Simulation summary

PET-OMat-S (machine-learned potential) run on CoCa₃C₄ [C2/m, No. 12] (remark: doubtful: it relaxed to a cell whose proportions differ from the given one's by over 8%; without LO-TO splitting) finished: highest phonon wavenumber at q = 0 (without LO–TO splitting) = 1634 cm⁻¹
PET-MAD-S 1.6+D3(BJ) (machine-learned potential) run on AgYS₂ [P3m1, No. 156] (remark: without LO-TO splitting) finished: highest phonon wavenumber at q = 0 (without LO–TO splitting) = 326 cm⁻¹
optPBE-vdW run on tetradymite-type Sb₂SeTe₂ [R3̄m, No. 166], shear strain of +4.5% between the [11̄00] and [0001] directions (remark: without LO-TO splitting) finished: highest phonon wavenumber at q = 0 (without LO–TO splitting) = 173 cm⁻¹ [experiment: unstrained Sb2SeTe2 (rhombohedral tetradymite-type, R-3m): highest zone-centre phonon = 168 cm⁻¹ (300 K, polarised micro-Raman)]
rVV10 run on ZnTlF6 [P-1] (remark: doubtful: it relaxed to a cell whose proportions differ from the given one's by over 8%; without LO-TO splitting) finished: highest phonon wavenumber at q = 0 (without LO–TO splitting) = 452 cm⁻¹